{"compound": "Cu3RuY4", "system": "thin (110)-oriented layer, about 7 Å thick, with Mn for the outermost Cu", "method": "HSE", "computed VBM–CBM gap [eV]": 0.00}
{"compound": "PtTeCl2", "space_group": "P-1", "system": "2D sheet, 1 layer", "method": "HSE", "computed VBM–CBM gap [eV]": 2.30}
{"compound": "Mo2C", "space_group": "Pnnm", "system": "(010) surface, 7.8 Å film", "method": "r2SCAN+SOC", "computed VBM–CBM gap [eV]": 0.00, "experimental value": "bulk Mo2C (hexagonal, L'3 type, P63/mmc): band gap = 0 eV (a metal, no gap)"}
{"compound": "VNbB", "space_group": "I4/mmm", "system": "(100) surface, 9.9 Å film", "method": "r2SCAN+D3(BJ)", "computed VBM–CBM gap [eV]": 0.00}
{"compound": "Ga3Fe2", "space_group": "P-3m1", "method": "HSE", "computed VBM–CBM gap [eV]": 0.00}
{"compound": "Fe2Pd8Ag", "system": "(100) film, about 13 Å thick (on the ordered crystal's own axes)", "method": "HSE", "computed VBM–CBM gap [eV]": 0.00}
{"compound": "ordered CdSn0.5Ge0.5As2", "space_group": "I-42m", "system": "(100) surface, 14.7 Å film", "method": "HISS", "computed VBM–CBM gap [eV]": 0.56}
{"compound": "CoLuH3", "space_group": "Cmcm", "system": "(100) surface, 5.3 Å film", "method": "HSEsol", "computed VBM–CBM gap [eV]": 0.00}
{"compound": "Pt5Cr", "space_group": "P4/mmm", "system": "(110) surface, 3.8 Å film", "method": "DFT-LDA", "computed VBM–CBM gap [eV]": 0.00}
{"compound": "BaAgSbSe3", "space_group": "P21/m", "system": "(010) surface, 8.5 Å film", "method": "HISS+SOC", "computed VBM–CBM gap [eV]": 1.91}
{"compound": "SnInAu2", "system": "thin (100)-oriented layer, about 8 Å thick ({11-20} on the underlying hexagonal axes), with Ag for the outermost In", "method": "HSE", "computed VBM–CBM gap [eV]": 0.00}
{"compound": "ordered PbSe0.5Te0.5", "space_group": "P2/m", "method": "WC", "computed VBM–CBM gap [eV]": 0.41, "experimental value": "PbSe0.5Te0.5 (alloy, Fm-3m): band gap = 0.3 eV (300 K, optical gap)"}
{"compound": "Lu2SnCl2", "space_group": "P-3m1", "system": "sheet, 2 layers", "method": "DFT-LDA", "computed VBM–CBM gap [eV]": 0.00}
{"compound": "Nb5Ta4Ti", "space_group": "P4/mmm", "system": "(101) surface, 9.6 Å film", "method": "HSEsol+SOC", "computed VBM–CBM gap [eV]": 0.00}
{"compound": "CuPtNb", "space_group": "P-6m2", "system": "(11-20) surface, 4.3 Å film", "method": "DFT-LDA", "computed VBM–CBM gap [eV]": 0.00}
{"compound": "Ag2AsS3", "space_group": "Imm2", "system": "(010) surface, 22.8 Å film", "method": "HSE", "computed VBM–CBM gap [eV]": 0.00}
{"compound": "PtBaTeO6", "space_group": "P312", "system": "(11-20) surface, 5.3 Å film", "method": "r2SCAN+rVV10", "remark": "doubtful: the gap is so narrow that the bands may be crossed or inverted", "computed VBM–CBM gap [eV]": 0.11}
{"compound": "RbSe3", "space_group": "P-1", "method": "HSEsol", "computed VBM–CBM gap [eV]": 1.87}
{"compound": "Cu6Ag", "space_group": "Immm", "system": "(100) surface, 5.3 Å film", "method": "DFT-LDA", "computed VBM–CBM gap [eV]": 0.00}
{"compound": "Ti4MgN5", "space_group": "Immm", "system": "(010) surface, 4.2 Å film", "method": "r²SCAN", "computed VBM–CBM gap [eV]": 0.00}
{"compound": "Rh6MnCr", "space_group": "P4/mmm", "method": "vdW-DF2", "computed VBM–CBM gap [eV]": 0.00}
{"compound": "Y2NiF8", "space_group": "C2/m", "system": "(110) surface, 5.5 Å film", "method": "r2SCAN+rVV10", "computed VBM–CBM gap [eV]": 3.26}
{"compound": "FeCa2N2", "space_group": "C2/m", "system": "(001) surface, 16.9 Å film", "method": "HSE", "remark": "not the ground state; doubtful", "computed VBM–CBM gap [eV]": 0.94}
{"compound": "NbNaKOF5", "space_group": "P4/nmm", "method": "GGA-PBEsol", "computed VBM–CBM gap [eV]": 4.59}